First-principles data

GGA-PBEsol gives CaTlO$_6$Br [P312, no. 149] (using the CaTlO$_6$I cell parameters) (remark: doubtful) a total (electronic + ionic) dielectric constant of 18.3.

GGA-PBEsol predicts that SnTiF6 [Fm-3m] has a total (electronic + ionic) dielectric constant of 22.0.

GGA-PBEsol predicts that RbSiH$_2$ [C2, no. 5] ((100) in-plane biaxial strain of +1%) has a total (electronic + ionic) dielectric constant of 6.0.

r²SCAN gives InAl3P2As2 [R3m] (at 4 GPa) a total (electronic + ionic) dielectric constant of 10.2.

r²SCAN predicts that Cs$_3$K$_2$AuSb$_2$ [R-3m, no. 166] ((0001) in-plane biaxial strain of +2.4%) has a total (electronic + ionic) dielectric constant of 13.0.

GGA-PBEsol predicts that BaCu$_2$O$_2$ [I4$_1$/amd, no. 141] (remark: doubtful) has a total (electronic + ionic) dielectric constant of 16.4.

r²SCAN gives Cd2SnSe4 [I-42m] a total (electronic + ionic) dielectric constant of 9.6.

r²SCAN predicts that Sr$_3$Sc$_2$O$_6$ [I4/mmm, no. 139] has a total (electronic + ionic) dielectric constant of 24.8.

GGA-PBEsol gives NaLi$_2$LaP$_2$ [P-3m1, no. 164] (remark: doubtful) a total (electronic + ionic) dielectric constant of 26.3.

GGA-PBEsol predicts that Na2BeGeSe2S2 [C2] has a total (electronic + ionic) dielectric constant of 9.9.

GGA-PBEsol gives MgCd$_5$S$_6$ [Cm, no. 8] ((010) in-plane biaxial strain of -2.4%) (remark: doubtful) a total (electronic + ionic) dielectric constant of 8.9.

GGA-PBEsol predicts that ZnSe [P63mc] (remark: doubtful) has a total (electronic + ionic) dielectric constant of 10.2. Experimentally, ZnSe (cubic, F-43m) has a static permittivity of 9.12 (single crystal, 298 K, constant stress).

r²SCAN gives Ba2SnGeO6 [P21] a total (electronic + ionic) dielectric constant of 11.0.

r²SCAN gives LiMgBO$_3$ [P-1, no. 2] (using the LiCdBO$_3$ cell parameters) a total (electronic + ionic) dielectric constant of 8.9.

r²SCAN gives PbCd$_3$Zn$_2$Se$_6$ [Cm, no. 8] a total (electronic + ionic) dielectric constant of 12.2.

r²SCAN predicts that Cs$_2$RbAlF$_6$ [R-3, no. 148] (using the Cs$_2$RbRhF$_6$ cell parameters) has a total (electronic + ionic) dielectric constant of 9.4.

r²SCAN gives LaLuV$_2$O$_8$ [I-4m2, no. 119] (+1% equibiaxial strain in (001), other strain components zero) a total (electronic + ionic) dielectric constant of 13.4.

r²SCAN predicts that chalcopyrite CuAlS$_2$ has a total (electronic + ionic) dielectric constant of 7.9. In the lab, it shows a static permittivity of 7.

GGA-PBEsol gives Ga$_4$GeO$_4$ [I-4, no. 82] (remark: doubtful) a total (electronic + ionic) dielectric constant of 11.5.

r²SCAN predicts that β-Ga2Se3 [Cc] (+3% biaxial strain in the (010) plane) has a total (electronic + ionic) dielectric constant of 10.8.

r²SCAN predicts that SiS$_2$ [Pna2$_1$, no. 33] has a total (electronic + ionic) dielectric constant of 7.3.

r²SCAN predicts that AgHfPO$_5$ [C2/c, no. 15] has a total (electronic + ionic) dielectric constant of 15.6.

GGA-PBEsol predicts that OsSi$_4$As$_4$ [P1, no. 1] has a total (electronic + ionic) dielectric constant of 20.0.

r2SCAN+D3(BJ) gives LiTaIrAl [F-43m] (+4.5% biaxial strain in the (001) plane) (remark: doubtful) a total (electronic + ionic) dielectric constant of 34.1.

GGA-PBEsol predicts that AlGaV$_2$O$_8$ [C2/m, no. 12] has a total (electronic + ionic) dielectric constant of 10.2.

r2SCAN+D3(BJ) predicts that Rb$_2$CdF$_2$Br$_2$ [I4/mmm, no. 139] (using the Rb$_2$CdF$_2$Cl$_2$ cell parameters) has a total (electronic + ionic) dielectric constant of 5.6.

r²SCAN gives Ga$_4$Se$_2$Te$_3$S [P1, no. 1] (remark: doubtful) a total (electronic + ionic) dielectric constant of 11.1.

GGA-PBEsol predicts that PbSnO$_3$ [R-3, no. 148] (under 6 GPa) has a total (electronic + ionic) dielectric constant of 15.5. As measured, PbSnO3 (phase not stated) at ambient pressure has a static permittivity of 12 (ceramic, 293 K, at 1 MHz).

GGA-PBEsol gives KGaSe2 [C2/c] (+1.6% biaxial strain in the (001) plane) a total (electronic + ionic) dielectric constant of 8.9.

r²SCAN predicts that BaSrBiBr [R-3m, no. 166] has a total (electronic + ionic) dielectric constant of 10.8.

GGA-PBEsol predicts that chalcopyrite ZnSiP$_2$ [I-42d, no. 122] (under 5 GPa) (remark: doubtful) has a total (electronic + ionic) dielectric constant of 12.2. In experiments on ZnSiP2 (I-42d) at ambient pressure, the static permittivity is 11.52 (average over crystal directions).

r2SCAN+D3(BJ)-ATM gives CsRbLi2Zn2O4 [C222] a total (electronic + ionic) dielectric constant of 12.1.